Lattice constant a: theory against experiment

half-Heusler TaCoSn (F-43m)
- calculated, r²SCAN: 5.922 Å
- calculated, GGA-PBEsol: 5.89 Å
- expt.: 5.94 Å

Ta3Sb (Pm-3n)
- calculated, GGA-PBE: 5.299 Å
- calculated, r²SCAN: 5.27 Å
- calculated, DFT-LDA: 5.213 Å
- expt.: 5.265 Å (diffraction)
- expt.: 5.259 Å (A15)

Cr5BSi3 (P63/mcm)
- calculated, GGA-PBE: 7.005 Å
- calculated, GGA-PBEsol: 6.943 Å
- expt.: 7.06 Å (Mn5Si3 type (D88))

CuTe2 (Pa-3)
- calculated, GGA-PBE: 6.654 Å
- expt.: 6.6 Å
- expt.: 6.605 Å (pyrite, synthesized under high pressure)
- expt.: 6.605 Å

AgNO3 (R3c)
- calculated, GGA-PBEsol: 5.091 Å
- expt.: 5.16 Å (diffraction structure determination)

AsI3 (R-3)
- calculated, HSE: 7.553 Å
- calculated, PBE0: 7.57 Å
- calculated, r²SCAN: 7.349 Å
- expt.: 7.209 Å (D0_5, trigonal)
- expt.: 7.208 Å (BiI3 type)
- expt.: 7.187 Å (BiI3 type)

BaAlBO3F2 (P63/m)
- calculated, r²SCAN: 4.886 Å
- calculated, HSE: 4.889 Å
- expt.: 4.882 Å (diffraction)

Ta5Ga3 (I4/mcm)
- calculated, r²SCAN: 10.21 Å
- expt.: 10.22 Å (single crystal, 293 K, single-crystal X-ray diffraction)

Mg3Au (P63cm)
- calculated, r²SCAN: 8.043 Å
- expt.: 8.072 Å

rhombohedral Al4C3
- calculated, GGA-PBEsol: 3.339 Å
- calculated, GGA-PBE: 3.354 Å
- calculated, HSE: 3.331 Å
- expt.: 3.33 Å (X-ray diffraction)
- expt.: 3.32 Å (D7_1)
- expt.: 3.338 Å (D7_1)

NaMgSb (P4/nmm)
- calculated, GGA-PBEsol: 4.61 Å
- calculated, GGA-PBE: 4.657 Å
- calculated, r²SCAN: 4.641 Å
- expt.: 4.653 Å (diffraction)

EuCoGe3 (I4mm)
- calculated, GGA-PBEsol: 4.242 Å
- expt.: 4.319 Å (BaNiSn3-type tetragonal, single crystal, x-ray diffraction)